crystal  symmetry  system  observed  theory  remark  result
Li2SnN2(11-20) surface  #164  slab thickness = 9.8 Å  -  PBEsol  -  calculated lowest direct band-gap energy E_dir 0.888 eV
TaWS2Se2  #187  Nb_Ta center, 1 of 4 replaced  -  optB88-vdW  -  substitution energy -0.1 eV
SnGeN2(010) surface  #46  slab thickness = 11.5 Å  -  r²SCAN  doubtful: it includes the strain energy of another functional's geometry  surface energy per unit area 1.2 J m⁻²
dipotassium trisulfide (K2S3)  #36  (100) face, slab thickness = 14.3 Å  -  PBEsol  -  surface energy per unit area 0.3 J m⁻²
BiSbTe3  #160  two-dimensional crystal, 1L  -  HSEsol  -  calculated lowest direct band-gap energy E_dir 1.307 eV
PdPtTe2  C2/m  -  -  PET-OMAD-S (machine-learned potential)  without LO-TO splitting  ω_max(Γ) 202 cm^-1
rutile tungsten(IV) oxide  #136  -  WO2 (monoclinic, P21/c): formation enthalpy = -2.037 eV/atom (298 K)  PBE  -  E_f -1.9 eV atom⁻¹
MoSn2  #180  -  -  LDA  -  cell length a 5.142 Å; lattice parameter c 7.353 Å
C  Fd-3m  (111) surface, 16.5 Å film, hydrogen-capped  bulk C (diamond, Fd-3m): band gap = 5.4 eV (300 K)  HSE06  -  calculated band-gap energy 3.2 eV
Sn5Si7  #8  -  -  SevenNet-l3i5 (machine-learned potential)  -  B0 56 GPa
D0c Pt3Al  -  -  -  LDA  -  density of electronic states g(E) within roughly 0.4 eV on either side of the Fermi level 0.516 states/eV per atom
NiTi  -  (010) film, about 10 Å thick, with Pd for the outermost Ni  -  rev-vdW-DF2  -  WF 4.8 eV
CdZn4S5  R3m  (11-20) surface, 7.7 Å film  -  LDA  -  electron affinity χ 3.8 eV
monoclinic gallium monotelluride  #12  two-dimensional crystal, 2L  GaTe (C2/m): ionisation energy = 4.95 eV  LDA  -  valence band maximum below the vacuum level 5.1 eV
Ge7Si  #35  neutral O_i center, 32-atom host supercell, Ge-rich regime  -  PBE  doubtful: it includes the strain energy of another functional's geometry  E_form -1.9 eV
beta-YPS  #12  Sb_Si center, 1 of 6 replaced  -  r²SCAN  -  total spin magnetic moment of the cell 1 Bohr magnetons; highest spin magnetic moment among all atomic sites 0.230 Bohr magnetons
MgZnO2  #156  neutral V_Zn center (site 2 of 2), simulation box of 32 atoms  -  PBEsol  -  mean radial shift ⟨Δr⟩ of the defect's first neighbours (negative if inward) 0.174 Å; maximum host-atom displacement Δr_max 0.228 Å
TaW2N3  P-6m2  neutral N vacancy (next to 3 Ta and 3 W), 24-atom cell, from the pure elements  -  LDA  doubtful: it includes the strain energy of another functional's geometry  E_form 3.0 eV
trigonal tellurium(0001) surface  -  slab thickness = 13.9 Å  Te (P3121): work function = 4.95 eV  HSE06  -  WF 4.8 eV
hexagonal gadolinium trichloride(0001) surface  -  slab thickness = 8.1 Å  -  r²SCAN  -  highest spin magnetic moment among all atomic sites 6.760 Bohr magnetons
Ga3Al2As5  Imm2  (100) surface, 4.1 Å film  -  LDA  doubtful: it includes the strain energy of another functional's geometry  surface energy per unit area 0.7 J m⁻²
ZrTa2C3(10-10) surface  #164  slab thickness = 8.3 Å  -  WC  doubtful: it includes the strain energy of another functional's geometry  surface energy per unit area 4.0 J m⁻²
Sn2WMoS8  #25  Sb_Sn center (site 1 of 2), 1 of 4 replaced  -  rVV10  -  substitution energy 0.4 eV
Bi8O8TeSe3  #12  -  -  PBEsol  -  transverse elastic wave velocity in the polycrystal 1.943 km/s; Debye temperature from elastic wave velocities 244.1 K